Simulation summary

LiBeSb (P63mc) was studied in diffusion Monte Carlo on cohesion (with LDA's fixed nodes), where its cohesive energy E_coh from diffusion quantum Monte Carlo equals 2.84 eV per atom.

When Ti2Fe3Si (alloy, P63/mmc) is measured, the formation enthalpy is -335.4 kJ/mol (isoperibolic calorimetry). Ti₂Fe₃Si (P6₃/mmc) was studied in DFT-r2SCAN, where its formation energy equals -0.48 eV per atom.

Within DFT-r2SCAN, Gd₃Co₄Zn₂Si₆ (I4/mmm) is found to have a calculated energy band gap of 0.00 eV.

Within DFT-r2SCAN, VIBr (Pna2₁) is found to have a formation energy of -0.97 eV per atom.

In experiments on CdSe2O5 (C2/c), the volume is 14.89 Å³/atom (298 K, diffraction). Within DFT-PBE, CdSe₂O₅ (C2/c) is found to have an atomic volume of 16.5 A^3/atom.

Within r2SCAN+U+rVV10, Cs₂Mn₃Cl₈ (C2/m) is found to have a highest magnetic moment on any atom of 4.49 Bohr magnetons, a volume magnetization μ_0M of 0.00 T and a FM stabilisation energy against the most favourable competing order of -1 meV per magnetic atom.

CsTl₂InF₆ (R3) was studied in PBE0, where its calculated smallest direct gap equals 6.36 eV, its volumetric mass density equals 6.03 g/cm3 and its energy relative to competing phases equals 2 meV per atom.

Within DFT-r2SCAN, Ca6Lu3Ir (P63/mmc) is found to have a highest magnetic moment on any atom of 0.17 Bohr magnetons, a volume magnetization μ_0M of 0.06 T, an absolute DOS spin polarization at E_F of 28 % and a FM stabilisation energy against the most favourable competing order of 21 meV per magnetic atom.